Simulation summary

With PBEsol0, we obtain for ZnCdHg$_{2}$S$_{4}$ (No. 111) a calculated E$_{g}$ of 1.86 eV. Calculations on cubic perovskite CsCdBr$_{3}$ with PBE+D3(BJ) yield a volume per atom of 34.1 Å3/atom. Experimentally, CsCdBr3 (Pm-3m) has a volume of 30.28 Å³/atom (diffraction). Calculations on a δ-ZnCl$_{2}$(010) slab (11.7 Å thick) with MACE-MPA-0 (machine-learned potential) yield a surface energy per unit area of 0.18 J/m2. Calculations on CaPbHfTiO$_{6}$ (No. 6) with SevenNet-0+D3(BJ) (machine-learned potential) yield a Debye temperature from elastic constants of 365.1 K. With GGA-PBE, we obtain for neutral V$_{\mathrm{Sc}}$ (site 3 of 3) in YSc$_{3}$O$_{6}$ (No. 146) (supercell size: 40 atoms) an average displacement of first-nearest-neighbor atoms away from the defect site of 0.239 Å and a greatest distance moved by any host atom of 0.378 Å. With PW91, we obtain for O$_{\mathrm{F}}$ in elpasolite Rb$_{2}$KVF$_{6}$ (with 8.33% oxygen) a total spin magnetic moment of the cell of 3 μB and a largest local spin magnetic moment μ$_{spin}$ of 1.837 μB. Calculations on Sc substituting for Zr in ZrNbS3Te (P3m1) (1 in 4) with PBE+D3(BJ) yield a substitutional energy of -0.32 eV. Calculations on Ge$_{\mathrm{B}}$ in calcite-type ScBO$_{3}$ (No. 167) (1 out of 8) with GGA-PBE (remark: doubtful) yield a largest local spin magnetic moment μ$_{spin}$ of 0.339 μB. Calculations on the (11-20) surface of MgCdZnTe3 (P3m1) (4.5 Å film) with PBE+D3 yield a calculated lowest direct band-gap energy E$_{dir}$ of 2.322 eV. Calculations on neutral Ga$_{\mathrm{Te}}$ in Ga$_{4}$TeSe$_{2}$S (No. 156) (supercell size: 32 atoms) with PBE+D3(BJ) (remark: doubtful: the moment doesn't fit the electron count, so bands are partly filled on this k-mesh) yield a total spin magnetic moment of the cell of 0.781 μB and a largest local spin magnetic moment μ$_{spin}$ of 0.061 μB. Calculations on a neutral missing Te atom (site 1 of 2) in Zn4SSeTe2 (No. 156) (32-site supercell, all Δμ = 0 relative to the elemental phases) with LAK (remark: doubtful: it includes the strain energy of another functional's geometry) yield an energy of formation of 2.97 eV. Calculations on C$_{\mathrm{N}}$ in Al$_{2}$NP (No. 166) (1 out of 7) with GGA-PBEsol yield a substitutional energy of 0.98 eV. Calculations on InAl$_{2}$GaO$_{6}$ (No. 146) with GGA-PBEsol yield a volume per atom of 9.8 Å3/atom. Calculations on InGa$_{4}$Al$_{3}$As$_{8}$ (No. 6) with PET-OMat-S (machine-learned potential) yield a compression modulus of 61 GPa. Calculations on a SnPb$_{2}$Se$_{2}$Te(100) slab (No. 71) (4.3 Å thick) with GGA-PBEsol yield an electron affinity χ of 3.58 eV. With PBE+D3(BJ), we obtain for a (10$\bar{1}$0) slab of greenockite (CdS) (14.3 Å thick) a surface energy per unit area of 0.52 J/m2. With GGA-PBE, we obtain for Ga2AlIn3P4As2 (Cm) (remark: doubtful: it includes the strain energy of another functional's geometry) a mixing enthalpy with respect to Cm GaAl$_{2}$P$_{2}$As and Cm GaIn$_{2}$P$_{2}$As of 7.174 meV per atom. Calculations on LiAuS (No. 70) with PBE0+D4 yield a calculated largest spacing between adjacent energy levels near the Fermi level of 2.868 eV and a calculated gap between the highest occupied and lowest unoccupied levels of 2.868 eV. With GGA-PBE, we obtain for CoRu$_{3}$ (No. 221) a volume per atom of 13.0 Å3/atom. With GGA-PBE, we obtain for a θ-Al$_{2}$O$_{3}$(110) slab (11.4 Å thick) a calculated E$_{g}$ of 3.27 eV. Measurements on bulk Al2O3 (θ, C2/m) find a band gap of 7.4 eV. Calculations on Sr2CuWO6 (I4/m) with GGA-PBE (remark: doubtful) yield an electronic density of states near the Fermi level (within about 0.4 eV) of 0.131 states/eV per atom and a degree of spin polarisation around E$_{F}$ of -37.42 %. Calculations on a ScTaO$_{4}$(010) slab (No. 2) (15.3 Å thick) with HSE yield an electron affinity χ of 1.18 eV. Calculations on CsRbH$_{2}$ (No. 123) with WC yield a volume per atom of 28.8 Å3/atom. With SevenNet-0 (machine-learned potential), we obtain for a neutral Te-on-Li antisite in Li3BaGaTe4 (P-43m) (36-atom cell, from the pure elements) an energy of formation of 1.40 eV. With revPBE+D3(BJ), we obtain for a wurtzite GeC(10$\bar{1}$0) slab (No. 186) (hydrogen-terminated film, 11.3 Å thick) an ionisation energy of 4.33 eV. With GGA-PBE, we obtain for MnS (No. 119) a largest local spin magnetic moment μ$_{spin}$ of 4.020 μB. When MnS (α, Fm-3m) is measured, the ordered moment is 5 μB (for Mn, low temperature, neutron diffraction). Calculations on TlGaSe$_{2}$ (No. 140) with RPBE yield a m$_{h}$* (harmonic average over directions) of 0.694 m₀. Calculations on a WP(110) slab (No. 109) (5.7 Å thick) with GGA-PBEsol yield an electronic density of states near the Fermi level (within about 0.2 eV) of 0.797 states/eV per atom. Calculations on BaSrScNbO$_{6}$ (No. 129) with MACE-MPA-0 (machine-learned potential) yield a compression modulus of 144 GPa. Calculations on the (11-20) surface of InAlNSb (R3m) (3.8 Å film) with DFT-LDA yield an ionisation energy of 5.46 eV. Calculations on a L12 Ni$_{3}$Fe(111) slab (No. 221) (6.0 Å thick) with GGA-PBEsol yield an average nearest-neighbor distance of 2.436 Å, a vertical distance between the film's topmost and bottommost nuclei of 3.985 Å and a minimum atomic pair distance r$_{min}$ of 2.430 Å. With GGA-PBE, we obtain for a NbReSi(10$\bar{1}$0) slab (No. 189) (17.9 Å thick) a work function of 4.44 eV.